Computed values

Within SevenNet-l3i5 (machine-learned potential), monoclinic ordered GeS<sub>0.5</sub>Te<sub>0.5</sub> [Cm, No. 8] (biaxial ε<sub>∥</sub> = +1%, (100) plane) (remark: doubtful: it relaxed to a cell whose proportions differ from the given one's by over 8%) is found to have a softest optical mode frequency at q = 0 (negative if unstable) of 52.09 cm^-1.

V6Ge2P [P-62m] was studied in DFT (PBEsol), where its c<sub>33</sub> equals 285.7 GPa, its c<sub>44</sub> equals 89.41 GPa, its ν (Hill average) equals 0.307, its v<sub>L</sub> (polycrystal) equals 6.798 km/s, its isotropic aggregate V<sub>S</sub> equals 3.589 km/s and its Debye temperature derived from elastic moduli equals 506.6 K.

Within DFT (PBEsol), monoclinic GeS<sub>3</sub>SeZn<sub>2</sub> [Cm, No. 8] is found to have an E<sub>f</sub> of -0.58 eV/atom.

Within rev-vdW-DF2, MgIrRhAl [F-43m] is found to have an E<sub>f</sub> of -0.77 eV/atom.

Measurements on SrFeO3 (Pm-3m) find a saturation moment per atom of 0.7 μB (in a saturating field, 4 K, pulsed-field magnetization along [111]). cubic perovskite SrFeO3 [Pm-3m] was studied in M06-SX, where its magnetic moment equals 0.80 μB per atom.

Na [Im-3m] (-1.5% biaxial strain in the (111) plane) was studied in r2SCAN+D3(BJ)-ATM (remark: doubtful: the k-mesh, or the interpolation on it, may be too coarse), where its total energy per atom referenced to zero strain equals 0.717 meV per atom.

trigonal AsGaHK [P3m1, No. 156] was studied in PET-OMAD-S (machine-learned potential), where its softest optical mode frequency at q = 0 (negative if unstable) equals 119.2 cm^-1.

LiAgAsCl6 [C2] was studied in r2SCAN meta-GGA (remark: doubtful: two programs disagree under PBEsol), where its cell length a equals 6.971 angstrom, its b-axis lattice constant equals 11.48 angstrom and its unit cell dimension c equals 6.546 angstrom.

Within DFT (PBEsol), hexagonal AsBeNa [P-6m2, No. 187] (remark: doubtful) is found to have a softest optical mode frequency at q = 0 (negative if unstable) of 135.6 cm^-1, a ⟨ε<sub>∞</sub>⟩ of 7.761 and a n<sub>avg</sub> (long-wavelength limit, mean over directions) of 2.786.

CuGa₂AsS₂ [I4̄m2, no. 119] was studied in DFT (PBEsol) (remark: without LO-TO splitting), where its maximum zone-center phonon frequency (no LO-TO splitting) equals 344 cm^-1.

cubic AuCu<sub>4</sub>Pd [F-43m, No. 216] was studied in r2SCAN meta-GGA (remark: without LO-TO splitting), where its maximum zone-center phonon frequency (no LO-TO splitting) equals 356 cm^-1.

Within SG4, Sn4RuP4 [P1] is found to have a volume of 21.5 Å3/atom.